r2SCAN0 gives a hydrogen-for-oxygen substitution (H_O) (next to 1 Ge) in Bi2Ge3O9 in P6_3/m, #176 (1 in 18) a theoretical widest gap near the Fermi level of 2.597 eV, a theoretical gap between filled and empty levels of 2.584 eV, a net spin moment of the cell of 1 μB and a largest spin moment on one atom of 0.415 μB. rSCAN gives BaAl4O7 in Pmn2_1, #31 a theoretical widest gap near the Fermi level of 5.046 eV and a theoretical gap between filled and empty levels of 5.046 eV. DD-RSH-CAM gives a neutral hydrogen vacancy (V_H) (site 2 of 3) in MnC6N6H8O2 in C2/m, #12 (46-atom cell) a theoretical widest gap near the Fermi level of 5.531 eV, a theoretical gap between filled and empty levels of 5.531 eV, a net spin moment of the cell of 9 μB and a largest spin moment on one atom of 4.542 μB. GGA-PBEsol predicts that CsSrCl3 in P4/mbm has a theoretical widest gap near the Fermi level of 5.187 eV and a theoretical gap between filled and empty levels of 5.187 eV. HSE predicts that a neutral sulfur vacancy (V_S) in CsScS2 in R-3m, #166 (28-atom cell) (remark: doubtful: the moment doesn't fit the electron count, so bands are partly filled on this k-mesh) has a theoretical widest gap near the Fermi level of 2.093 eV, a theoretical gap between filled and empty levels of 0.000 eV, a net spin moment of the cell of 1.25 μB and a largest spin moment on one atom of 0.093 μB. HSE06+D3(BJ) gives TaS2H in R3m, #160 a theoretical widest gap near the Fermi level of 2.727 eV and a theoretical gap between filled and empty levels of 2.727 eV. HSE gives a phosphorus-for-germanium substitution (P_Ge) in CaMgGe in Pnma, #62 (1 in 8) a theoretical widest gap near the Fermi level of 0.323 eV and a theoretical gap between filled and empty levels of 0.000 eV. HSE gives ErAgW2O8 in C2/m, #12 (remark: doubtful) a theoretical widest gap near the Fermi level of 4.416 eV. r2SCAN+D3(BJ) gives Au substituting for W in CaWO4 in I41/a (1 in 8) a theoretical widest gap near the Fermi level of 1.402 eV and a theoretical gap between filled and empty levels of 0.374 eV. HSE gives CaScCuS2Te in Cmcm a theoretical widest gap near the Fermi level of 0.848 eV and a theoretical gap between filled and empty levels of 0.848 eV. r2SCAN50 gives a neutral bromine vacancy (V_Br) in Cs2Rb2OBr2 in I4/mmm, #139 (35-atom cell) (remark: doubtful) a theoretical widest gap near the Fermi level of 2.146 eV. HSE predicts that Li2SnI4 in P-1, #2 has a theoretical widest gap near the Fermi level of 2.517 eV and a theoretical gap between filled and empty levels of 2.517 eV. WC gives a carbon-for-nitrogen substitution (C_N) (site 5 of 6) in GaAl5N6 in P3m1, #156 (16.7% C) (remark: doubtful) a theoretical widest gap near the Fermi level of 2.041 eV. Experiment gives undoped InSe (P-6m2) a band gap of 1.31 eV (4 K, near-band-edge photoluminescence peak). HSE06+D3(BJ) gives B substituting for Se (site 2 of 2) in epsilon-InSe in P-6m2 (1 in 16) a theoretical widest gap near the Fermi level of 0.682 eV, a theoretical gap between filled and empty levels of 0.000 eV, a net spin moment of the cell of 1 μB and a largest spin moment on one atom of 0.244 μB. When AgCNS (C2/c) is measured, the band gap is 3.4 eV (powder, nanostructure, diffuse reflectance). RS-DDH gives Se substituting for S in AgCNS in Pnnm (12.5% Se) a theoretical widest gap near the Fermi level of 4.379 eV and a theoretical gap between filled and empty levels of 4.379 eV. In the lab, Nb2O5 (phase not stated) shows a band gap of 3.4 eV (n-type). DD-PBE0 gives a hydrogen-for-oxygen substitution (H_O) (next to 3 Nb) in zeta-Nb2O5 (1 in 20) a theoretical widest gap near the Fermi level of 2.619 eV, a theoretical gap between filled and empty levels of 1.375 eV, a net spin moment of the cell of 1 μB and a largest spin moment on one atom of 0.394 μB.